Simulation summary

LDA run on TiPtSi4 (Amm2) finished: density of states within about 0.2 eV of the Fermi level = 0.519 states/eV per atom
vdW-DF2 run on epsilon-TiH2 (I4/mmm), +0.8% equibiaxial strain in (001) finished: density of states within about 0.2 eV of the Fermi level = 0.502 states/eV per atom, mean Fermi velocity = 2.089 10⁵ m/s, energy relative to the unstrained cell = -0.049 meV/atom, mean in-plane stress, positive in tension = 0.956 GPa
PBE run on fluorite-type PtAl2 (Fm-3m) finished: density of states within about 0.2 eV of the Fermi level = 0.398 states/eV per atom, mean Fermi velocity = 9.858 10⁵ m/s
LDA run on PbBi (P4/mmm), -3% equibiaxial strain in (110) finished: density of states within about 0.2 eV of the Fermi level = 0.534 states/eV per atom, mean Fermi velocity = 10.41 10⁵ m/s
PBEsol+U run on KGdIr2S6 (P4/mmm) finished: density of states within about 0.2 eV of the Fermi level = 0.788 states/eV per atom, spin polarisation near the Fermi level = -0.80 %
PBE run on CuFe (P-6m2), -2% equibiaxial strain in (10-10) finished: density of states within about 0.2 eV of the Fermi level = 0.744 states/eV per atom, mean Fermi velocity = 3.818 10⁵ m/s, spin polarisation near the Fermi level = -42.05 %, largest spin moment on one atom = 2.427 μB, energy relative to the unstrained cell = 4.719 meV/atom, mean in-plane stress, positive in tension = -3.807 GPa; vs measured: unstrained Fe0.5Cu0.5 (alloy, Fm-3m): ordered moment = 2.35 μB (for Fe, low-temperature saturation magnetization)
PBEsol run on Hf2Fe4SnC (P4/mmm), lattice fixed to that of Ti2Fe4SnC (remark: doubtful) finished: density of states within about 0.2 eV of the Fermi level = 0.237 states/eV per atom
SCAN run on Li2Cd2NAs (R3m) finished: density of states within about 0.2 eV of the Fermi level = 0.082 states/eV per atom
PBE run on WReSSe3, 2D form, in-plane εxx = εyy = +3% finished: density of states within about 0.2 eV of the Fermi level = 0.525 states/eV per atom
PBE run on NaBiNb2O6 (P4mm), on the lattice of NaBiZr2O6 finished: density of states within about 0.2 eV of the Fermi level = 0.534 states/eV per atom
PBE+rVV10L run on MnNiP (P-62m), -0.8% equibiaxial strain in (0001) finished: density of states within about 0.2 eV of the Fermi level = 0.601 states/eV per atom, spin polarisation near the Fermi level = -54.44 %, largest spin moment on one atom = 2.398 μB
revPBE run on ordered CdS0.5Se0.5 (R-3m) (remark: doubtful) finished: density of states within about 0.2 eV of the Fermi level = 0.096 states/eV per atom